First-principles data

With r²SCAN, we obtain for AcNiGe2 (Cmcm) a formation energy from the elements of -0.67 eV/atom. With our DFT code (r²SCAN), we obtain for SnSe with 35% SnS, doped with 10^19.86 cm⁻³ Na, grown at 480 °C with anion share 1 (remark: in holes, at the solubility limit) a common logarithm of the doping limit per cubic centimetre of 20.39. With r²SCAN, we obtain for the (211) surface of YAg (Pm-3m) an E_vac − E_F of 3.17 eV. Calculations on CdW2S7 (C2) with r²SCAN+rVV10 yield a density of 4.07 g/cm3, an energy relative to competing phases of 289 meV atom⁻¹ and a cohesive energy E_c of 4.38 eV/atom. With HSE06, we obtain for ErLuCl6 (R-3) (remark: 4f levels left out) a calculated lowest direct bandgap of 6.29 eV. Calculations on Ti2ZnN MAX phase (compare: structure) with LDA yield a DFT-LDA atomic volume of 12.39 Å³/atom and a LDA formation energy of -1.248 eV/atom. Calculations on La3CuBeS6 (P63) with r²SCAN yield a bulk modulus K of 53 GPa. Calculations on GaP doped to 10^18.8 cm⁻³ with beryllium and grown at 900 °C with the anion chemical potential a fraction 0.6 of the way from the anion-poor to the anion-rich limit with VASP (PBEsol) yield a log10 of the p-type carrier density in 1/cm³ of 18.80, a log10 dopant solubility [cm^-3] of 20.15 and a solute supersaturation Δμ of -0.638 eV. Calculations on Tl2PtI6 (P21/c) with r²SCAN+rVV10 yield a density of 7.00 g/cm3, an energy relative to competing phases of -40 meV atom⁻¹ and a cohesive energy E_c of 2.63 eV/atom. Calculations on the (112) ErPt2Si2 surface (I4/mmm) with r²SCAN yield a surface energy of 1.39 J m⁻². With r²SCAN+rVV10, we obtain for the (001) surface of NbS2Cl2 (C2/m) a semi-local DFT electron affinity (EA) of 4.09 eV and a semi-local DFT ionization potential (IP) of 5.72 eV. With HSE06+D3, we obtain for β-GaSe (P63/mmc) a formation energy from the elements of -0.67 eV/atom. Experimentally, GaSe (P-6m2) has a formation enthalpy of -159 kJ/mol (298 K). Calculations on Ba2LaYPd4 (Pmm2) with r²SCAN yield a formation energy from the elements of -0.71 eV/atom. Calculations on K2CuRhCl6 (R-3) (element: Cu, temperature: 600, vacancies: 0) with PET-MAD corrected by rev-vdW-DF2, by classical dynamics (remark: an upper limit) yield a log₁₀ D*_Cu (600 K, perfect crystal, value or upper limit) of -6.16 log₁₀ of cm²/s and a log σ_ion (or upper bound) for Cu in the ideal lattice from DFT-corrected MLIP MD at T = 600 K of -2.08 S/cm. With r²SCAN, we obtain for the (110) Ca6GaSbO2 surface (Fm-3m) an E_vac − E_F of 2.00 eV. Calculations on GaAs doped to 10^16.62 cm⁻³ with magnesium and grown at 600 °C with the anion chemical potential a fraction 0 of the way from the anion-poor to the anion-rich limit with VASP (PBEsol with hybrid band edges) (remark: an upper limit) yield a log10 of the compensating charge density in e/cm³ of 12.